MgHfPtZn (F-43m) (at 10 GPa) was studied in HSE06, where its calculated electronic band gap equals 0.00 eV. PdLa₃Ba (I4mm, #107) was studied in PBEsol, where its calculated electronic band gap equals 0.00 eV. Within GW (G₀W₀@HSE06), černýite (copper cadmium tin sulfide) is found to have a calculated electronic band gap of 0.83 eV. Experiment gives it a band gap of 1.38 eV. SbRh3 (Pm-3m) (+2.4% biaxial strain in the (001) plane) was studied in HSE06, where its calculated electronic band gap equals 0.00 eV. Within HSE06, AlInSe₂ (P1̄, #2) is found to have a calculated electronic band gap of 1.37 eV. cubic lithium antimonide (+2.4% shear deformation between [110] and [001]) was studied in r²SCAN+D3(BJ), where its calculated electronic band gap equals 1.03 eV. Measurements on unstrained Li3Sb (β, Fm-3m) find a band gap of 1.25 eV. Within HSE06, Al₂GaIn₂As₅ (Imm2, #44) is found to have a calculated electronic band gap of 1.37 eV. Within LDA, Sn₂Au₂LaBa (P3̄m1, #164) (+1.5% strain applied along the [0001] axis) is found to have a calculated electronic band gap of 0.00 eV.